Calculated properties

With LDA, we obtain for monoclinic CrPdOSe (Cm, #8) ([010], [100] shear strain component = +1.12%) a N(E) within ~0.4 eV of E_F of 0.641 states/eV per atom, a highest spin moment of any atom of 1.946 μB, a strain energy of 0.207 meV per atom and a shearing stress of 0.445 GPa.

With MACE-MPA-0 (machine-learned potential), we obtain for PtNi3GeSi3 (Pm) (+1% biaxial strain in the (001) plane) a mean atomic volume of 13.4 Å³/atom.

With PBE, we obtain for rhombohedral SnTe (R-3m, #166) (cell parameters taken from GeTe) a min. optical phonon freq. at Γ (imag. as negative) of 80.54 1/cm.

Calculations on trigonal HfZrSnTe6 (P3m1, #156) with PBE+D3(BJ) yield a mean atomic volume of 29.6 Å³/atom.

Calculations on delta-Ga2O3 with PBEsol yield a formation energy of -1.95 eV/atom. Experimentally, Ga2O3 (C2/m) has a formation enthalpy of -259.9 kcal/mol, or -2.254 eV/atom (298 K).

Calculations on hexagonal NbReS2Se2 (P-6m2, #187) with r2SCAN (remark: doubtful: it includes the strain energy of another functional's geometry) yield a formation energy of -0.63 eV/atom.

With PBEsol, we obtain for Chevrel-phase LiMo6Se8 a unit-cell parameter a of 9.508 Å, a lattice parameter c of 11.31 Å, a mass density of 6.833 g cm⁻³ and an average nearest-neighbor distance of 2.523 Å.

With r2SCAN+rVV10, we obtain for rhombohedral PbSnO2 (R3m, #160) a computed band gap of 1.36 eV.

With PET-OMat-S+D3(BJ) (machine-learned potential), we obtain for antifluorite Na2S ((001)-plane biaxial strain: +1%) a mean atomic volume of 22.5 Å³/atom. As measured, unstrained Na2S (Fm-3m) has a volume of 23.39 Å³/atom (diffraction).

With PET-MAD-S 1.6 (machine-learned potential), we obtain for Ge-IV a ΔE relative to the 2H diamond structure of 149.2 meV per atom.

Calculations on hexagonal La2O2S with B3LYP yield a computed band gap of 4.62 eV.

Calculations on tetragonal Hg2CdSeTe2 (I-4m2, #119) (cell parameters taken from Hg2ZnSeTe2) with HSE06 yield a computed band gap of 0.39 eV.